DFT results

Dy2CuAu [Fm-3m, No. 225]
functional: PBEsol+SOC
net spin moment: 2.31 μ_B/atom

CrFe2Rh [I4/mmm]
functional: vdW-DF-cx+SOC
remark: doubtful
net spin moment: 0.57 μ_B/atom

Ti3PbB [Pm-3m], on the lattice of Ti3GaB
functional: DFT-LDA
net spin moment: 0.00 μ_B/atom

CeCuSeTe [R-3m]
functional: PBEsol+SOC
net spin moment: 0.20 μ_B/atom

cubic BaFeO3 [Pm-3m], +2.4% biaxial strain in the (111) plane, other dimensions held
functional: r2SCAN-L
net spin moment: 0.76 μ_B/atom
expt.: unstrained BaFeO3 (cubic perovskite, Pm-3m): saturation moment per atom 0.7 μB (powder, in a saturating field, magnetisation)

La2MnO4 [I4/mmm, No. 139]
functional: PBEsol+SOC
net spin moment: 0.00 μ_B/atom

Cu2MoBr6 [R-3, No. 148], (0001)-plane biaxial strain: +1.2%
functional: rVV10
net spin moment: 0.22 μ_B/atom

LiCo2Si [Fm-3m, No. 225], at the lattice parameters of LiRh2Si
functional: r2SCAN meta-GGA
net spin moment: 0.00 μ_B/atom

Heusler VCo2Ga
functional: r2SCAN meta-GGA
net spin moment: 0.50 μ_B/atom
expt.: saturation moment per atom 0.48 μB

Mn2N [Pnnm, No. 58]
functional: DFT (PBEsol)
net spin moment: 1.16 μ_B/atom

CoNi2 [I4/mmm, No. 139], (001)-plane biaxial strain: +0.5%
functional: DFT-LDA
net spin moment: 1.01 μ_B/atom

Ti3Co4Zn [R-3m, No. 166]
functional: DFT (PBEsol)
net spin moment: 0.22 μ_B/atom